Calculated properties

Compound & Space group & System & experiment & Theory & Result \\
\hline
Ti2S & P63/mmc, hexagonal & - & - & PBEsol & mean density of states in a window of roughly ±0.2 eV centred on EF 0.676 states/eV per atom \\
SrSc3Zn2 & P4/mmm & - & - & HSE03+SOC & mean density of states in a window of roughly ±0.2 eV centred on EF 1.017 states/eV per atom \\
face-centered cubic platinum & - & biaxial ε∥ = +0.5%, (110) plane & unstrained Pt (Fm-3m): plasma energy = 5.15 eV (Drude fit by eye to infrared optical constants) & r2SCAN+SOC & mean density of states in a window of roughly ±0.2 eV centred on EF 1.586 states/eV per atom; average vF 4.101 10⁵ m/s; directionally averaged bare plasma frequency 7.557 eV; (ρλ)_avg over directions 4.361 10⁻¹⁶ Ω m²; E_strained − E_unstrained 0.622 meV atom⁻¹; half-trace of the in-plane stress tensor (compression negative) 1.389 GPa \\
Ta2WCN2 & Cm, monoclinic & - & - & revTPSS & mean density of states in a window of roughly ±0.2 eV centred on EF 0.069 states/eV per atom \\